First-principles data

compound, symmetry, functional, result, measured
half-Heusler YPdBi, -, r2SCAN+rVV10, cell volume per atom 25 Å³/atom, -
Rb2Tl(BF4)3, "Imm2, orthorhombic", PBE, net spin moment 0.0 μ_B/atom, -
layered Li2MnO3, "C2/m, monoclinic", HSE06, calculated Eg^dir 4.29 eV; mass per unit volume 3.96 g/cm3, "optical gap = 2.03 eV (roughly, at an unstated temperature, from the optical absorption edge), density = 3.9 g/cm³ (monoclinic)"
SrCa2(O2)3, P63/mmc, r2SCAN, cell volume per atom 15 Å³/atom, -